ScGeSi (space group Cmcm) | r2SCAN meta-GGA | magnetization M: 0.00 Bohr magnetons per atom
AlAgSiO$_{4}$ (space group R3c) | r2SCAN meta-GGA | rigidity modulus: 27 GPa | E-modulus: 70 GPa
IrSbSe$_{4}$ (space group C2/m) | r2SCAN+rVV10 | bulk modulus: 40 GPa
Sn2SeS (space group Pmc21) | r2SCAN's bands fitted to HSE06's (with spin-orbit coupling) | energy gap E$_{g}$ of the band structure used, at the HSE06+SOC level: 0.85 eV
Mo$_{2}$La$_{3}$O$_{10}$ (space group P1) | HSE06, on the structure from r2SCAN+U | ε$_{∞}$: 4.40
Cu2Al2TeSe3 (space group C2) | HSE06 hybrid DFT | magnetization M: 0.00 Bohr magnetons per atom
Zr$_{8}$N$_{5}$ (space group R-3m), spin-orbit: if heavy | r2SCAN meta-GGA | phonon-limited resistivity at 300 K along the most conductive direction (r2SCAN, with any spin-orbit correction): 43.04 micro-ohm cm | ratio of worst-direction to best-direction resistivity in r2SCAN, after any SOC correction: 1.92 | phonon-limited resistivity at 77 K from the Ziman formula (r2SCAN, including any spin-orbit correction): 5.42 micro-ohm cm | phonon-limited TCR at 300 K (r2SCAN, including any SOC correction): 0.414 % per K | electron Drude lifetime τ$_{D}$ at T = 300 K from r2SCAN, with spin–orbit correction if any: 7.5 fs | r2SCAN plasma energy including any spin-orbit correction: 3.57 eV
ZnHf$_{3}$N (space group Pm-3m) | r2SCAN+rVV10 | mean atomic volume: 16.5 A^3/atom
Ti$_{2}$Sc$_{2}$O$_{7}$ (space group C2/c) | r2SCAN+U+rVV10 | mass per unit volume: 4.14 g/cm³ | energy relative to the most stable decomposition products: 35 meV atom⁻¹
Zn$_{2}$HgSe$_{3}$ (space group Cc) | DD-r2SCANH with spin-orbit coupling | DD-r2SCANH minimum direct gap minus fundamental gap: 0.00 eV
Ni2AlP (space group P21/c) | GGA-PBEsol | magnetization M: 0.00 Bohr magnetons per atom
1T-titanium disulphide | r2SCAN+rVV10 | E$_{form}$: -1.51 eV per atom; vs experimental value: formation enthalpy -426.9 kJ/mol (powder, combustion calorimetry)
GaIn$_{3}$O$_{6}$ (space group R-3) | perturbation theory (r2SCAN) | clamped-ion permittivity ε$_{∞}$ used for AMSET transport calculations: 4.2
Sn$_{3}$HgSbAs (space group P2$_{1}$/m), (101) surface plane | r2SCAN+rVV10 | vacuum work function: 4.46 eV
BaAg2SiSe4 (space group I222), temperature: 300, mass of: Ag, mass: 197.0 | Boltzmann equation in r2SCAN, with Ag's mass set to 197 | mean relative phonon linewidth at 300 K (BTE, r2SCAN, one element's mass changed): 10.33 %
SbSiTe3 (space group R-3) | vdW-DF-cx | mean atomic volume: 31.3 A^3/atom